Simulation summary

Q: What does PBE+D3(BJ) give for WMoSe4 (tungsten molybdenum selenide) [Pmmn]?
A: The volume is 19.8 Å³ per atom.

Q: What does GGA-PBEsol give for BaSiN2 [Cmce]?
A: The volume is 15.1 Å³ per atom.
In experiments on it, the volume is 15.09 Å³/atom (150 K, diffraction).

Task: estimate the MACE-MPA-0 (machine-learned potential) result for LaB2O4Cl [P-1].
Answer: volume 14.0 Å³ per atom
In experiments on LaB2O4Cl (P-1), the volume is 13.53 Å³/atom (diffraction).

Q: What does GGA-PBE give for MoC [P63/mmc]?
A: The volume is 10.5 Å³ per atom.

Task: estimate the SevenNet-0 (machine-learned potential) result for Pb2HfTiO6 [I4/m].
Answer: volume 13.3 Å³ per atom

Task: estimate the GGA-PBEsol result for In2Al2S5O [C2].
Answer: volume 17.7 Å³ per atom

Task: estimate the GGA-PBEsol result for Ca2NH [P-3m1].
Answer: volume 15.9 Å³ per atom
As measured, Ca2NH (Fd-3m) has a volume of 16.28 Å³/atom (293 K, diffraction).

Task: estimate the SevenNet-l3i5 (machine-learned potential) result for MgZnSiO4 [Imma].
Answer: volume 9.9 Å³ per atom

Q: What does GGA-PBE give for Nb2C (niobium carbide) [P-3m1]?
A: The volume is 14.1 Å³ per atom.

Task: estimate the CHGNet 0.3.0 (machine-learned potential) result for fcc Hf.
Answer: volume 22.4 Å³ per atom
As measured, Hf (P63/mmc) has a volume of 22.35 Å³/atom (diffraction).

Task: estimate the DFT-LDA result for In4SbAs2P [P-42m].
Answer: volume 28.4 Å³ per atom

Task: estimate the MACE-MPA-0 (machine-learned potential) result for TaZrN (tantalum zirconium nitride) [P31m].
Answer: volume 14.7 Å³ per atom

Q: What does PET-OMat-S (machine-learned potential) give for zinc blende HfC [F-43m]?
A: The volume is 16.0 Å³ per atom.

Task: estimate the GGA-PBE result for intermetallic PdAg3 [Pnnm].
Answer: volume 17.1 Å³ per atom

Task: estimate the GGA-PBEsol result for HfTa2MoW2C6 [Pm].
Answer: volume 10.8 Å³ per atom

Q: What does revPBE give for Cd2HfSiO6 [Cm]?
A: The volume is 11.7 Å³ per atom.

Q: What does DFT-LDA give for LiF (lithium fluoride)?
A: The volume is 7.4 Å³ per atom.
When it is measured, the volume is 8.17 Å³/atom (diffraction).

Q: What does r²SCAN give for stishovite (SiO2) [P42/mnm]?
A: The volume is 7.8 Å³ per atom.
When SiO2 (P42/mnm) is measured, the volume is 7.76 Å³/atom (diffraction).

Task: estimate the GGA-PBEsol result for rutile HfO2 [P42/mnm].
Answer: volume 12.5 Å³ per atom
Measurements on HfO2 (P21/c) find a volume of 11.53 Å³/atom (diffraction).

Task: estimate the DFT-LDA result for Tl3NSeS2 [Cm].
Answer: volume 22.3 Å³ per atom

Task: estimate the r²SCAN result for Si.
Answer: volume 20.2 Å³ per atom
When Si (Fd-3m) is measured, the volume is 20.02 Å³/atom (diffraction).

Q: What does MACE-MPA-0 (machine-learned potential) give for intermetallic Sr7Ca [Fm-3m]?
A: The volume is 53.4 Å³ per atom.

Task: estimate the GGA-PBEsol result for Na3LiGe8N12 [Cm].
Answer: volume 12.0 Å³ per atom

Task: estimate the MACE-MPA-0 (machine-learned potential) result for intermetallic AgCuIn4 [I422].
Answer: volume 21.8 Å³ per atom

Task: estimate the GGA-PBEsol result for SnSi5 (tin silicide) [P3m1].
Answer: volume 22.2 Å³ per atom

Task: estimate the MACE-MPA-0 (machine-learned potential) result for BiSbAs2O10 [P-1].
Answer: volume 14.7 Å³ per atom

Task: estimate the SevenNet-l3i5 (machine-learned potential) result for GaAlAs2 (gallium aluminum arsenide) [R3m].
Answer: volume 23.7 Å³ per atom

Task: estimate the PET-OMat-S+D3(BJ) (machine-learned potential) result for BiSbSeTe2 [R3m].
Answer: volume 30.6 Å³ per atom

Q: What does GGA-PBE give for Ca6SiCO2 [Fm-3m]?
A: The volume is 19.8 Å³ per atom.

Task: estimate the GGA-PBEsol result for VNbCN [P3m1].
Answer: volume 9.9 Å³ per atom

Task: estimate the SevenNet-l3i5+D3(BJ) (machine-learned potential) result for Mg8S6SeTe [Cm].
Answer: volume 23.8 Å³ per atom

Q: What does MACE-MPA-0 (machine-learned potential) give for ZrPtSi2 (zirconium platinum silicide) [Pmn21]?
A: The volume is 15.7 Å³ per atom.